NaCuHBr2 (Pmmm), at 5 GPa by PBE -> volume 17.3 Å³ per atom
Al2O3 (Pna21), +1.2% biaxial strain in the (010) plane by PET-OMat-S (machine-learned potential) -> energy relative to the unstrained cell 3.015 meV/atom, mean in-plane stress, positive in tension 4.272 GPa
Nb₂V₂ZrN₅ (Imm2, #44) by MACE-MPA-0 (machine-learned potential) -> formation energy -1.10 eV per atom
Mo₆W (Fmmm, #69) by PET-OMat-S (machine-learned potential) -> volume 15.8 Å³ per atom
Al₃P₂As (P3m1, #156), +1.5% uniaxial deformation along [0001] by LDA -> lowest optical phonon at the zone centre (negative if imaginary) 79.55 cm⁻¹
InScLa₂O₆ (P2₁/c, #14) by r2SCAN -> computed band gap 4.81 eV
ZrGe2SiO8 (P2/m) by PBE -> formation energy -2.15 eV per atom
MoNbSe₂Te₂ (P6̄m2, #187), 3 GPa by PBE+D3(BJ) -> volume 21.1 Å³ per atom
PbSbAsO₆ (P312, #149) by HSE06 -> computed band gap 3.18 eV
Sc2BiAlO6 (R3) by PBE0 -> computed band gap 4.33 eV
Sn4S5Se2Te (Cm), +0.75% biaxial strain in the (001) plane by r2SCAN -> lattice constant a 13.15 Å, lattice constant b 7.669 Å, lattice constant c 7.579 Å, density 4.853 g/cm³, mean distance to the nearest neighbour 2.638 Å, shortest distance from Sn to its first shell of neighbours 2.582 Å
MoTaN (P4/nmm, #129), +0.8% uniaxial deformation along [100] by PET-MAD-S 1.6 (machine-learned potential) -> volume 12.4 Å³ per atom [experimental value: unstrained MoTaN (P4/nmm): volume = 12.34 Å³/atom (diffraction)]
B1 potassium fluoride, 8 GPa by B3LYP -> computed band gap 9.44 eV [experimental value: KF (rock salt, Fm-3m) at ambient pressure: band gap = 10.8 eV (mostly low-temperature values)]
Se₂S (C2, #5), ε_biax = -3% in the (001) plane, all other strains zero by PBE+D3(BJ) (remark: doubtful) -> mean electronic relative permittivity 16.34, long-wavelength refractive index (mean over directions) 4.042
rocksalt strontium monotelluride (Fm3̄m, #225), ε_biax = +1.6% in the (001) plane, all other strains zero by PBEsol+SOC (remark: doubtful) -> mean electron effective mass 0.35 electron masses
anatase titanium(IV) oxide by MACE-MPA-0+D3(BJ) (machine-learned potential) -> lowest optical phonon at the zone centre (negative if imaginary) 112.1 cm⁻¹
Mg2Sb (Fm-3m), on the lattice of Mg2Pb by WC -> density of states within about 0.2 eV of the Fermi level 0.662 states/eV per atom, mean Fermi velocity 7.750 10⁵ m/s
Zn₂PH (P6̄m2, #187) by r2SCAN -> lattice constant a 3.988 Å, lattice constant c 4.650 Å, density 4.220 g/cm³, mean distance to the nearest neighbour 2.302 Å, shortest distance from P to its first shell of neighbours 2.302 Å, longest distance from P to its first shell of neighbours 2.325 Å
La2RuScO6 (P4/mmm), at 3 GPa by PBEsol -> density of states within about 0.2 eV of the Fermi level 0.339 states/eV per atom, spin polarisation near the Fermi level -19.14 %
Sn₂Cu₅Ag (Pm, #6), (100) plane strained biaxially by +3% by MACE-MPA-0 (machine-learned potential) -> volume 15.7 Å³ per atom
wurtzite aluminum monophosphide, [112̄0], [0001] shear strain component = +3.38% by PBEsol -> mean distance to the nearest neighbour 2.360 Å, shortest distance from P to its first shell of neighbours 2.360 Å, longest distance from P to its first shell of neighbours 2.377 Å
ordered Ga₀.₅Al₀.₅N (P3m1, #156), ε = +3% along [0001], all other strain components zero by revPBE+D3(BJ) -> energy relative to the unstrained cell 11.44 meV/atom, uniaxial stress, positive in tension 11.16 GPa
InSc₂YN₄ (I4/mmm, #139) by PET-MAD-S 1.6+D3(BJ) (machine-learned potential) -> volume 12.4 Å³ per atom
AuIn3 (I4/mmm) by optB88-vdW -> computed band gap 0.00 eV